PBEsol predicts that Mg2CrSeO8 (space group Amm2) (on the lattice of Mg2CrWO8) (remark: doubtful) has a m$_h$* (harmonic average over directions) of 2.116 m₀.

PBEsol predicts that ditungsten nitride (W$_2$N) (space group I4$_1$/amd, tetragonal) has a theoretical density of 17.74 g/cm3, an average nearest-neighbor distance ⟨d$_{NN}$⟩ of 2.098 Å, a unit cell dimension a of 4.253 Å, a unit cell dimension c of 7.899 Å and an avg. NN distance at the W site (3 neighbors) of 2.119 Å. In the lab, W2N (cubic, Fm-3m) shows a density of 17.8 g/cm³ (298 K).

PBE+D3(BJ) predicts that Sn$_3$S$_4$Se$_2$ (space group P3m1, trigonal) has an average volume per atom of 23 Å³/atom.

rVV10 predicts that tungstenite (tungsten(IV) sulfide) (space group P6$_3$/mmc, hexagonal) (-2.25% axial strain along [11-20] at fixed cross-section) has a m$_h$* (harmonic average over directions) of 0.709 m₀, a total energy per atom referenced to zero strain of 7.199 meV atom⁻¹ and a tension-positive uniaxial stress of -5.579 GPa. As measured, WS2 (single-layer 2H, P63/mmc) has a hole mass of 0.45 m_e (monolayer, doped, 85 K, ARPES).

SevenNet-l3i5 (machine-learned potential) predicts that NaY2FeO6 (space group R-3) has a bulk modulus of 70 GPa.

PBE gives HfTiGe2 (space group Amm2) (+3% biaxial strain in the (001) plane) a density of electronic states g(E) within roughly 0.2 eV on either side of the Fermi level of 0.529 states/eV per atom, a total energy per atom referenced to zero strain of 21.26 meV atom⁻¹ and an avg. in-plane stress (+ = tension) of 5.593 GPa.

PBEsol gives MgCd$_3$S$_2$Se$_2$ (space group P3m1, trigonal) a m$_h$* (harmonic average over directions) of 0.296 m₀, a Voigt–Reuss–Hill shear modulus of 16.19 GPa, a modulus of elasticity (Hill average) of 44.22 GPa, a c$_{11}$ of 77.75 GPa and a c$_{12}$ of 46.70 GPa.

r2SCAN gives TaSi$_3$C$_2$Ge$_2$ (space group Cmm2, orthorhombic) (at 5 GPa) a density of electronic states g(E) within roughly 0.2 eV on either side of the Fermi level of 0.293 states/eV per atom.